Simulation summary

When bunsenite (nickel oxide) (biaxially strained by +0.8% in the (001) plane) is calculated with revTPSS (remark: not the ground state), the magnetic moment per atom is 0.99 Bohr magnetons per atom.
We ran HISS on C13H10N4O5 (C2) (at 1.5 GPa) (remark: doubtful) and found that its hole conductivity effective mass (directional harmonic mean) is 2.562 m_e.
When B19 TiAu martensite (under 2.5 GPa pressure) is calculated with DFT-PBEsol, the N(E) within ~0.2 eV of E_F is 0.959 states/eV per atom, the ⟨v_F⟩ is 3.226 10⁵ m/s, the spin polarisation near the Fermi level is 6.55 % and the largest local magnetic moment (spin contribution) is 0.395 μ_B. When TiAu (orthorhombic Pmma) at ambient pressure is measured, the ordered moment is 0.15 μB (for Ti, neutron diffraction).
When Nb5W4 (I4/mmm) is calculated with PBEsol+DMFT, the largest screened d-shell local moment in the paramagnetic phase is 0.084 μ_B, the largest instantaneous d-shell magnetic moment is 1.718 μ_B and the QP mass enhancement is 1.055.